ZrGe [P63/mmc], started as wurtzite by LAK => density of states within about 0.2 eV of the Fermi level 0.175 states/eV per atom
FeZnPb2O6 [R3], +3% uniaxial strain along [0001] by LDA+U => net moment 0.36 μB per atom
Fe4Pt6CoNi [P4/mmm], at 8 GPa by EAM (force field) => volume 12.3 Å³ per atom
Sr2YScCu4Zn4 [C2/m] by r2SCAN meta-GGA => density of states within about 0.4 eV of the Fermi level 0.707 states/eV per atom
Bi2VAlO6 [P4/mmm] by HSEsol => largest spin moment on one atom 1.737 μB
UPd2Al3 [P6/mmm] by GGA-PBEsol (remark: not the ground state) => lattice constant a 5.314 Å, lattice constant c 4.186 Å, density 8.627 g/cm³, mean distance to the nearest neighbour 2.674 Å [measured: a = 5.369, c = 4.19 Å (295 K, neutron powder diffraction)]
Ti4Mn3Pd [P4/mmm], -1.6% uniaxial strain along [110] by r2SCAN meta-GGA (remark: doubtful) => net moment 0.16 μB per atom
Li2SnF6 [P312] by HSE06 hybrid DFT => computed band gap 7.62 eV
Sc8AsPS4 [Amm2] by r2SCAN meta-GGA => density of states within about 0.4 eV of the Fermi level 0.551 states/eV per atom
C4H4N8O2 [P21/c], -1.2% uniaxial strain along [001] by rVV10 => volume 9.9 Å³ per atom [measured: unstrained C4H4N8O2 (P21/c): volume = 10.03 Å³/atom (153 K, diffraction)]
ZrMo2O8 [C2/m] by DFT-LDA => computed smallest direct gap 2.925 eV
Zr6RuIn2 [P-62m] by DFT-LDA => volume 20.7 Å³ per atom
InGa3AsSb3 [P3m1] by HSE06 hybrid DFT => computed band gap 0.00 eV
KNp2Te6 [Immm] by r2SCAN meta-GGA => density of states within about 0.2 eV of the Fermi level 0.524 states/eV per atom, spin polarisation near the Fermi level 96.99 %, largest spin moment on one atom 3.588 μB
CTe2 [P42/mnm], at 2 GPa by DFT-LDA => computed band gap 0.35 eV
Cd5SSeTe3 [R3m], +4.5% biaxial strain in the (0001) plane by HSE06 hybrid DFT => computed band gap 1.12 eV